We ran LDA on HfTi2N3 (C2/m) (-1% biaxial strain in the (010) plane) and found that its V/N is 10 Å³/atom.
When V12As3P (Fm-3) is calculated with PBEsol, the V/N is 13 Å³/atom.
We ran PET-OMat-S (machine-learned potential) on CaNiSi₂ (Cmcm) and found that its V/N is 17 Å³/atom.
We ran optB88-vdW on C₅H₇N₃O₃ (P2₁/c) and found that its V/N is 9 Å³/atom. In experiments on C5H7N3O3 (P21/c), the volume is 9.51 Å³/atom (120 K, diffraction).
We ran PET-OMAD-S (machine-learned potential) on Co₃Ni₃Ge₂Si₄ (Pm) and found that its V/N is 12 Å³/atom.
We ran r2SCAN on HfZr₄Hg (P4/mmm) and found that its V/N is 23 Å³/atom.
When Ca2Ti2As2OCl2 (I4/mmm) (-1.5% biaxial strain in the (001) plane) is calculated with PET-OMat-S (machine-learned potential), the V/N is 19 Å³/atom.
When NaLiRaSnSe₄ (I4̄) (-2.4% (001) biaxial strain) is calculated with PBEsol, the V/N is 28 Å³/atom.
We ran PBEsol on WPdNi2Ge2 (P4mm) and found that its V/N is 13 Å³/atom.
When InAl₂B₂As₅ (P1) (P1 chemical order, 63% hetero-pairs) is calculated with r2SCAN, the V/N is 20 Å³/atom.
We ran MACE-MPA-0 (machine-learned potential) on Ni₇GaAs₂ (I4/mmm) (+1% (001) biaxial strain) and found that its V/N is 13 Å³/atom.
We ran PET-OMat-S (machine-learned potential) on GdCu₂Al₃ (P6/mmm) and found that its V/N is 17 Å³/atom.
We ran PBEsol on SmAg₂Zn (C2/c) and found that its V/N is 20 Å³/atom.
When WRh7 (Fm-3m) is calculated with PET-OMat-S (machine-learned potential), the V/N is 14 Å³/atom.
When CH4N2O (P4/nmm) is calculated with LDA, the V/N is 8 Å³/atom.
When Y₃Ru₂Al (P4/mmm) is calculated with r2SCAN, the V/N is 21 Å³/atom.
When Sb₂STe₂ (Cm) (pressure: 6 GPa) is calculated with rev-vdW-DF2, the V/N is 26 Å³/atom.
When Sc₂GeSe (Pmmm) is calculated with SevenNet-l3i5 (machine-learned potential), the V/N is 21 Å³/atom.
We ran HSE06 on SnB₂O₃F₂ (P31m) and found that its V/N is 11 Å³/atom.
When AuHg₄ (I4/m) is calculated with BEEF-vdW, the V/N is 29 Å³/atom.
We ran r2SCAN on Ba2TlPCl2 (P-6m2) (-0.75% uniaxial strain along [1-100]) and found that its V/N is 35 Å³/atom.
When Cs2NaSbO4 (I-4) (at 1.5 GPa) is calculated with PET-OMat-S (machine-learned potential), the V/N is 22 Å³/atom.
We ran PET-MAD-S 1.6 (machine-learned potential) on chalcopyrite-type CuPN₂ (+2.4% (001) biaxial strain) and found that its V/N is 10 Å³/atom.
We ran PBEsol on Hf₂Ge (I4/mcm) (+0.8% (110) biaxial strain) and found that its V/N is 19 Å³/atom.